First-principles data

We ran SevenNet-0+D3(BJ) (machine-learned potential) on ScInSe3 in P2/m and found that its cell volume per atom is 28.7 Å³/atom.
We ran N12 on Sr2Pt4AgBi3 in P-4m2 and found that its electronic density of states near the Fermi level (within about 0.2 eV) is 0.478 states/eV per atom.
We ran r²SCAN+rVV10 on Hf4SiC5 in R3m and found that its cell volume per atom is 14.6 Å³/atom.
When CaCuAsF in P4/nmm (uniaxially strained by -0.5% along [100]) is calculated with DFT-HSE06, the electronic density of states near the Fermi level (within about 0.2 eV) is 0.177 states/eV per atom, the strain energy E$_{s}$ is 0.113 meV per atom and the uniaxial stress (+ tensile, − compressive) is -0.306 GPa.
When hcp Ru (+0.8% (0001) biaxial strain) is calculated with PBEsol+DMFT, the highest long-lived on-site d-electron moment in the paramagnetic (PM) phase is 0.087 μ_B, the max. instantaneous d moment is 1.589 μ_B and the ratio of the quasiparticle effective mass to the band mass is 1.189.
When SrMg$_{2}$As$_{2}$O$_{8}$ in P-3 is calculated with DFT-r2SCAN, the K$_{0}$ is 77 GPa.
When YGaBr$_{6}$ (yttrium gallium bromide) in Fm-3m is calculated with DFT-r2SCAN, the Poisson's ratio (Hill) is 0.287, the v$_{L}$ (polycrystal) is 4.062 km s⁻¹, the polycrystalline shear wave velocity is 2.220 km s⁻¹ and the Debye temperature from elastic constants is 220.3 K.
When MgCdCo2O4 in Cmmm is calculated with PBEsol+SOC, the magnetization M is 0.73 μ_B/atom.
We ran DFT (LDA) on ZnSe in P-3m1 and found that its calculated bandgap is 1.29 eV. Experimentally, ZnSe (F-43m) has a band gap of 2.82 eV.
We ran DFT-PBEsol on Mn$_{3}$Al$_{2}$Si (manganese aluminum silicide) in Cmmm and found that its electronic density of states near the Fermi level (within about 0.2 eV) is 0.575 states/eV per atom, its spin polarisation near the Fermi level is -41.01 %, its largest single-site spin moment (m$_{max}$) is 2.064 μ_B, its magnetocrystalline anisotropy K per atom (K > 0 for an easy axis) is -0.098 meV per atom, its K$_{MCA}$ (> 0 for an easy axis) is -1.294 MJ/m³ and its orbital contribution to the magnetic moment of the most magnetic element is 0.021 μ_B.
When AgSbS2 in Pnma (-0.5% biaxial strain in the (010) plane) is calculated with DFT-r2SCAN, the cell volume per atom is 23.7 Å³/atom. As measured, unstrained AgSbS2 (C2/c) has a volume of 23.17 Å³/atom (diffraction).
We ran DFT (LDA) on H$_{6}$InGaN$_{2}$F$_{6}$ in Cm (+2% (001) biaxial strain) and found that its calculated bandgap is 4.66 eV.